First-principles data

monoclinic Ga$_2$ZnSe$_2$ (C2/m, No. 12), in the HgGa$_2$Se$_2$ lattice by PBEsol0 => theoretical minimum direct band gap 2.219 eV
PdSeO4 (C2/c) by DD-RSH-CAM => theoretical minimum direct band gap 5.736 eV
monoclinic ZrTeS$_4$ (P2/m, No. 10), +5.4% shear deformation between [100] and [010] by HSE06+D3 => theoretical minimum direct band gap 1.617 eV, E$_{strain}$ 1.093 meV/atom, shear stress τ 0.270 GPa
β-beryllia, [001] axis strained uniaxially by +1% by r2SCAN0 => theoretical minimum direct band gap 10.33 eV; vs expt.: unstrained BeO (wurtzite, P63mc): band gap 10.6 eV
tetragonal SnIn$_2$MgAs$_4$ (I-42m, No. 121) by evGW0@r2SCAN => theoretical minimum direct band gap 0.929 eV
rhombohedral PbIn$_2$I$_6$ (R3, No. 146) by DD-r2SCANH+SOC => theoretical minimum direct band gap 2.246 eV
cubic Rb$_2$SeI$_6$ (Fm-3m, No. 225) by hybrid DFT (HSE06) => theoretical minimum direct band gap 1.903 eV
monoclinic Li$_3$NaB$_2$F$_{10}$ (C2/m, No. 12), ε$_{biax}$ = -0.5% in the (001) plane by mBJ => theoretical minimum direct band gap 12.34 eV
2H-WSe2 (P63/mmc), +4.5% biaxial strain in the (0001) plane by GFN1-xTB (tight binding) => theoretical minimum direct band gap 1.395 eV; vs expt.: unstrained WSe2 (2H, P63/mmc): smallest direct gap 1.73 eV
Ag$_{2}$CuVTe$_{4}$ (P$\bar{4}$2m) by B1WC => theoretical minimum direct band gap 1.530 eV
triclinic lithium persulfide (P-1, No. 2) by hybrid DFT (HSE06) => theoretical minimum direct band gap 2.967 eV
PbO2 (C2/m) by hybrid DFT (HSE06) => theoretical minimum direct band gap 0.840 eV
Zn2GeTe4 (I-42m) by B3PW91 => theoretical minimum direct band gap 2.114 eV
La2S3 (C2/m) by RS-DDH => theoretical minimum direct band gap 3.418 eV; vs expt.: La2S3 (γ, Th3P4-defect structure, I-43d): optical gap 2.9 eV
monoclinic VAsP (C2/m, No. 12) by r2SCAN0 (remark: doubtful) => theoretical minimum direct band gap 0.772 eV
LaAlO3 (Imma) by hybrid DFT (HSE06) => theoretical minimum direct band gap 5.282 eV; vs expt.: LaAlO3 (R-3c): band gap 5.6 eV (single crystal, optical measurement)
tetragonal zirconium oxide (P4$_2$/nmc, No. 137), [001] axis strained uniaxially by -1% by HSE12 => theoretical minimum direct band gap 6.285 eV; vs expt.: ZrO2 (tetragonal, P42/nmc): smallest direct gap 5.87 eV (film, nanostructure, 5 nm layers in Al2O3 nanolaminate, Al2O3 absorption subtracted, optical transmission and reflection)
tetragonal CaHgC$_4$N$_4$S$_4$ (I-4, No. 82) by vdW-DF3-opt1 => theoretical minimum direct band gap 2.104 eV
BeCdO2 (I-42d), at 3 GPa by QSGW => theoretical minimum direct band gap 4.181 eV
orthorhombic thiophosphoryl trifluoride (Pmn2$_1$, No. 31) by DD-PBE0 => theoretical minimum direct band gap 8.909 eV
Ruddlesden-Popper ZrBa$_2$O$_4$, external pressure of 9 GPa by hybrid DFT (HSE06) => theoretical minimum direct band gap 4.830 eV
half-Heusler PtTiGe, external pressure of 12 GPa by hybrid DFT (HSE06) => theoretical minimum direct band gap 2.732 eV
trigonal Al$_6$P$_3$AsSb$_2$ (P3m1, No. 156), [0001] axis strained uniaxially by +1% by LC-ωPBE => theoretical minimum direct band gap 5.429 eV
rhombohedral Te$_2$Se (R3m, No. 160), external pressure of 0.5 GPa by GAM => theoretical minimum direct band gap 0.706 eV